Mn1 S2 Te1 (space group R3̄m), biaxially strained by +2% in the (0001) plane / r2SCAN-L / total magnetic moment per atom 0.5 Bohr magnetons per atom
Cr1 Ni3 (space group Pmmm), biaxially strained by +0.5% in the (001) plane / DFT (r2SCAN) / total magnetic moment per atom 0.6 Bohr magnetons per atom
CrFe5Al2 (space group I4/mmm), -2.4% uniaxial strain along [001] / MS1 / total magnetic moment per atom 0.5 Bohr magnetons per atom
La1 Mn1 Si2 (space group Cmcm) / DFT (LDA) / total magnetic moment per atom 0.4 Bohr magnetons per atom; vs experiment: saturation moment per atom 0.45 μB (powder, 4.2 K, magnetisation extrapolated to infinite field)
copper molybdate-III (space group P1̄), biaxially strained by -1% in the (001) plane / DFT (r2SCAN) / total magnetic moment per atom 0.2 Bohr magnetons per atom
Cr1 Ge1 Ir2 (space group Fm3̄m) / DFT (r2SCAN) / total magnetic moment per atom 1.0 Bohr magnetons per atom
oxygen (space group P4₂/mnm) / r2SCAN+rVV10 / total magnetic moment per atom 1.0 Bohr magnetons per atom
Fe3Si (space group Fm-3m) / WC / total magnetic moment per atom 1.1 Bohr magnetons per atom; vs experiment: saturation moment per atom 1.21 μB (D0_3 (AlFe3 type), 6.5 K)